We ran DFT (LDA) on the (110) face of CdO in Fm-3m, no. 225 (8.5-Å-thick slab) and found that its WF is 4.88 eV. When cobalt substituting for ruthenium (Co<sub>Ru</sub>) in RuS<sub>2</sub> in Pnnm, no. 58 (1 of 8 replaced) is calculated with r²SCAN+rVV10, the total spin moment m<sub>s</sub> of the cell is 1 μ_B and the largest local magnetic moment (spin contribution) is 1.098 μ_B. We ran DFT-PBE on the (11-20) surface of NiFe in P-6m2 (7.4 Å film) and found that its WF is 4.26 eV. When VWSi4 in Cmmm is calculated with MACE-MPA-0 (machine-learned potential), the average volume per atom is 13.2 Å³ per atom. When Sn substituting for Al in Mg2AlIn in P2/m (1 in 8) is calculated with DFT (LDA), the density of states within about 0.4 eV of the Fermi energy is 0.415 states/eV per atom. We ran DFT-PBEsol on the (001) face of MoTa<sub>2</sub>Si<sub>6</sub> in C222, no. 21 (19.6-Å-thick slab) and found that its WF is 4.04 eV. We ran PBE0@PBE on the (010) face of ordered Ga<sub>0.8</sub>Al<sub>0.2</sub>As in Cm, no. 8 (8.2-Å-thick slab) and found that its calculated direct band gap is 2.582 eV. In the lab, Ga0.8Al0.2As (alloy, F-43m) shows a band gap of 1.76 eV (film, low temperature, -400 mV bias, photocurrent onset). When the (110) face of Al<sub>2</sub>NiCo in P4/mmm, no. 123 (6.1-Å-thick slab) is calculated with DFT-PBE, the specific surface energy is 1.79 J/m². When NbTa<sub>2</sub>Ge<sub>6</sub> in C222, no. 21 is calculated with DFT-PBEsol (remark: without LO-TO splitting), the top zone-centre optical mode is 265 1/cm. When L10 NiCu in P4/mmm, no. 123 is calculated with MACE-MPA-0 (machine-learned potential), the mixing energy relative to Ni and Cu in the Fm-3m structure is 45.46 meV per atom. We ran DFT (LDA) on Zr3TiGe4Si4 in C222 and found that its density of states within about 0.4 eV of the Fermi energy is 0.355 states/eV per atom. We ran DFT-PBE on a neutral Ge vacancy (site 2 of 2) in GeSi2N4 in Pm (28-atom cell) and found that its total spin moment m<sub>s</sub> of the cell is 4 μ_B. We ran DFT (LDA) on a film with its surfaces parallel to the (10-10) planes of NbN (thickness ≈ 8 Å) and found that its density of states within about 0.2 eV of the Fermi energy is 0.491 states/eV per atom. When the (110) face of tetragonal InAgSe<sub>2</sub> (6.4-Å-thick slab) is calculated with PBE+D3 (remark: doubtful: it includes the strain energy of another functional's geometry), the specific surface energy is 0.52 J/m². When a nanosheet of ordered InSbTe<sub>2.5</sub>Se<sub>0.5</sub> is calculated with DFT-PBEsol, the alloy formation energy referenced to the corresponding InSbSe<sub>3</sub> and InSbTe<sub>3</sub> sheets is 5.977 meV per atom. When InAs in Pa-3 is calculated with DFT-PBEsol, the calculated HOMO-LUMO energy gap ΔE<sub>HL</sub> is 0.000 eV. When the (111) face of δ-TiH<sub>2</sub> in Fm-3m, no. 225 (12.8-Å-thick slab) is calculated with optB88-vdW (remark: doubtful: it includes the strain energy of another functional's geometry), the specific surface energy is 1.49 J/m². When a film with its surfaces parallel to the (10-10) planes of BiMn (thickness of about 11 Å, with substitution of the outermost Bi by As) is calculated with DFT-PBEsol, the density of states within about 0.2 eV of the Fermi energy is 0.478 states/eV per atom, the spin polarisation near the Fermi level is -5.77 % and the largest local magnetic moment (spin contribution) is 3.572 μ_B. When arsenic substituting for germanium (As<sub>Ge</sub>) (next to 4 Ge) in Ge<sub>3</sub>C in P-3m1, no. 164 (1 of 24 replaced) is calculated with DFT-PBE, the a is 3.668 Å, the unit-cell parameter c is 12.29 Å, the average nearest-neighbor distance at the 4-coordinate dopant site is 2.439 Å and the ΔV/V (per-atom volumes) is 0.626 %. We ran HSE06@PBE on ZnSiN<sub>2</sub> in P3m1, no. 156 and found that its calculated direct band gap is 2.088 eV. When the (10-11) face of Cd<sub>2</sub>SrAs<sub>2</sub> in P-3m1, no. 164 (10.2-Å-thick slab) is calculated with HSE06@PBE, the calculated direct band gap is 1.253 eV. We ran MACE-MPA-0 (machine-learned potential) on α-quartz SiO<sub>2</sub> in P3<sub>2</sub>21, no. 154 and found that its average volume per atom is 13.4 Å³ per atom. In the lab, it shows a volume of 12.62 Å³/atom (diffraction). We ran PBE0@PBE on a nanosheet of Ga<sub>6</sub>SeS<sub>5</sub> in Cm, no. 8 (layer count 1) (remark: doubtful) and found that its ionization potential (IP) is 7.09 eV. We ran HSE03 on a nanosheet of Sc<sub>2</sub>Ge<sub>2</sub>S<sub>5</sub> in P-3m1, no. 164 (2 ML) and found that its ionization potential (IP) is 6.15 eV.